Computed values

cesium iridium fluoride (Cs3IrF6) in C2/m, potassium on the cesium site (6-fold site), 1 in 9 by DFT-r2SCAN (remark: doubtful: it relaxed to a cell whose proportions differ from the given one's by over 8%) → calculated widest band gap in the vicinity of the Fermi level 2.925 eV, calculated E_LUMO − E_HOMO 2.925 eV
Al3As2InSb2 in Cmm2, silicon on the arsenic site, 12.5% Si by DFT-r2SCAN → calculated widest band gap in the vicinity of the Fermi level 0.919 eV, calculated E_LUMO − E_HOMO 0.000 eV
CdSSeZn in P3m1, neutral vacancy on the selenium sublattice (site 1 of 4), 48-atom cell by PBEsol0 → calculated widest band gap in the vicinity of the Fermi level 2.325 eV, calculated E_LUMO − E_HOMO 2.325 eV; vs measured: Cd0.5Zn0.5S0.5Se0.5 (wurtzite, P63mc): band gap = 2.45 eV (film, 300 K, optical transmission)
ScAlCl6 in R3, neutral Al-on-Sc antisite, 32-atom cell by r2SCAN+D3(BJ) → calculated widest band gap in the vicinity of the Fermi level 4.234 eV, calculated E_LUMO − E_HOMO 4.234 eV
Hf3S7SeZr in Pm, neutral vacancy on the sulfur sublattice (site 1 of 7), 24-atom cell by DD-RSH-CAM (remark: doubtful) → calculated widest band gap in the vicinity of the Fermi level 1.123 eV, total magnetization of the cell 0.000 Bohr magnetons
thallium palladium bromide (Tl2PdBr4) in P4/mmm, neutral antisite bromine on the thallium sublattice, 28-atom cell by DFT-HSE06 (remark: doubtful: the moment doesn't fit the electron count, so bands are partly filled on this k-mesh) → calculated widest band gap in the vicinity of the Fermi level 1.042 eV, calculated E_LUMO − E_HOMO 0.000 eV, total magnetization of the cell 1.757 Bohr magnetons, largest single-site spin moment (m_max) 0.957 Bohr magnetons
Al2Ga3N4P in Cm by AM05 → calculated widest band gap in the vicinity of the Fermi level 0.353 eV, calculated E_LUMO − E_HOMO 0.353 eV
strontium zinc antimonide (Sr2ZnSb2) in Cmc21, indium on the zinc site, 1 in 6 by DFT-r2SCAN → calculated widest band gap in the vicinity of the Fermi level 0.591 eV, calculated E_LUMO − E_HOMO 0.000 eV
YSc4InN6 in Pm, neutral Sc vacancy (site 4 of 4), 24-atom cell by DFT-HSE06 (remark: doubtful: the moment doesn't fit the electron count, so bands are partly filled on this k-mesh) → calculated widest band gap in the vicinity of the Fermi level 1.219 eV, calculated E_LUMO − E_HOMO 0.000 eV, total magnetization of the cell 2 Bohr magnetons, largest single-site spin moment (m_max) 0.458 Bohr magnetons
radium scandium copper oxide (Ra2ScCuO4) in P4/mmm by DFT-HSE06 → calculated widest band gap in the vicinity of the Fermi level 3.664 eV, calculated E_LUMO − E_HOMO 3.664 eV
ordered Si3.5Ge1.5C2 in R3 by RS-DDH → calculated widest band gap in the vicinity of the Fermi level 1.084 eV, calculated E_LUMO − E_HOMO 1.084 eV
As2Ga3InP2 in Amm2, neutral interstitial lithium, 32-atom cell by r2SCAN+D3(BJ)-ATM → calculated widest band gap in the vicinity of the Fermi level 1.066 eV, calculated E_LUMO − E_HOMO 0.000 eV
Al2Ge2O7 in P21/m by SOGGA11-X → calculated widest band gap in the vicinity of the Fermi level 7.182 eV, calculated E_LUMO − E_HOMO 7.182 eV
ordered In0.625Al0.375Sb in Cm by SCAN+rVV10 → calculated widest band gap in the vicinity of the Fermi level 0.233 eV, calculated E_LUMO − E_HOMO 0.233 eV
rubidium sodium thorium oxide (Rb2Na2ThO4) in C2/m, lead on the sodium site, 1 in 6 by r2SCANh → calculated widest band gap in the vicinity of the Fermi level 2.135 eV, calculated E_LUMO − E_HOMO 0.806 eV, total magnetization of the cell 1 Bohr magnetons, largest single-site spin moment (m_max) 0.027 Bohr magnetons
barium lanthanum tantalum oxide (Ba2LaTaO6) in C2/m, strontium on the barium site, 1 in 8 by HISS → calculated widest band gap in the vicinity of the Fermi level 5.872 eV, calculated E_LUMO − E_HOMO 5.872 eV
ordered Cd0.625Zn0.375S in P3m1, silver on the cadmium site (site 2 of 5), 1 in 15 by MS-PBEl → calculated widest band gap in the vicinity of the Fermi level 1.432 eV, calculated E_LUMO − E_HOMO 0.000 eV
Sc2InAlN4 in P4/mmm, neutral In vacancy, 32-atom cell by DFT-PBEsol (remark: doubtful) → calculated widest band gap in the vicinity of the Fermi level 0.607 eV
barium lanthanum ruthenium oxide (Ba2LaRuO6) in P-1, fluorine on the oxygen site (site 3 of 3), 1 in 24 by r2SCAN+D3(BJ)-ATM (remark: not the ground state) → calculated widest band gap in the vicinity of the Fermi level 0.830 eV, calculated E_LUMO − E_HOMO 0.000 eV
CdSe2Te2Zn3 in Pmm2, chlorine on the selenium site (next to 4 Zn), 1 in 8 by DFT-PBEsol → calculated widest band gap in the vicinity of the Fermi level 0.593 eV, calculated E_LUMO − E_HOMO 0.000 eV
CdPb5Se3Te3 in Pmm2, neutral vacancy on the lead sublattice (site 5 of 5), 24-atom cell by DFT-HSE06 → calculated widest band gap in the vicinity of the Fermi level 0.884 eV, calculated E_LUMO − E_HOMO 0.000 eV
yttrium scandium indium nitride (YSc3In3N7) in Cm, neutral vacancy on the indium sublattice (site 1 of 3), 42-atom cell by DD-r2SCANH (remark: doubtful: the moment doesn't fit the electron count, so bands are partly filled on this k-mesh) → calculated widest band gap in the vicinity of the Fermi level 1.917 eV, calculated E_LUMO − E_HOMO 0.000 eV, total magnetization of the cell 2.5 Bohr magnetons, largest single-site spin moment (m_max) 0.554 Bohr magnetons
post-perovskite MgGeO3 in Cmcm, Be substituting for Mg, 1 in 6 by DFT-HSE06 → calculated widest band gap in the vicinity of the Fermi level 4.696 eV, calculated E_LUMO − E_HOMO 4.696 eV; vs measured: undoped MgGeO3 (Pbca): optical gap = 5.68 eV (polycrystal, 295 K, diffuse reflectance)
cesium sodium bismuth chloride (Cs2NaBiCl6) in Fm-3m, iodine on the chlorine site, 1 in 18 by B3PW91 → calculated widest band gap in the vicinity of the Fermi level 4.855 eV, calculated E_LUMO − E_HOMO 4.855 eV; vs measured: undoped Cs2NaBiCl6 (Fm-3m): optical gap = 3.1 eV (powder, diffuse reflectance)
As2Ga6P3Sb in Pmm2, neutral vacancy on the gallium sublattice (site 3 of 6), 24-atom cell by DSH (remark: doubtful: the moment doesn't fit the electron count, so bands are partly filled on this k-mesh) → calculated widest band gap in the vicinity of the Fermi level 0.569 eV, calculated E_LUMO − E_HOMO 0.000 eV, total magnetization of the cell 0.750 Bohr magnetons, largest single-site spin moment (m_max) 0.133 Bohr magnetons
ordered PbS0.625Se0.375 in P-1 by M05-2X → calculated widest band gap in the vicinity of the Fermi level 2.968 eV, calculated E_LUMO − E_HOMO 2.968 eV
Bi2O2Se in I4/mmm, silver on the bismuth site, 1 in 10 by PBEsol+D3 → calculated widest band gap in the vicinity of the Fermi level 0.562 eV, calculated E_LUMO − E_HOMO 0.114 eV
PbZnSeTe, In substituting for Pb in a sheet, 1 in 9 by DFT-PBEsol → calculated widest band gap in the vicinity of the Fermi level 0.903 eV, calculated E_LUMO − E_HOMO 0.000 eV
Cl3RhTe6 in R-3c, sulfur on the chlorine site, 1 in 12 by DFT (LDA) → calculated widest band gap in the vicinity of the Fermi level 0.955 eV, calculated E_LUMO − E_HOMO 0.000 eV
CdGe2Na2S6 in Cc, indium on the cadmium site, 1 in 4 by DFT-PBEsol → calculated widest band gap in the vicinity of the Fermi level 1.933 eV, calculated E_LUMO − E_HOMO 0.000 eV
tantalum niobium oxide (TaNbO5) in P2/m, chlorine on the oxygen site (site 4 of 6), 1 in 20 by WC → calculated widest band gap in the vicinity of the Fermi level 1.430 eV, calculated E_LUMO − E_HOMO 0.090 eV
Ba2SiSe4 in P21/m, Rb substituting for Ba (11-fold site), 6.25% Rb by DFT-HSE06 → calculated widest band gap in the vicinity of the Fermi level 3.090 eV, calculated E_LUMO − E_HOMO 0.000 eV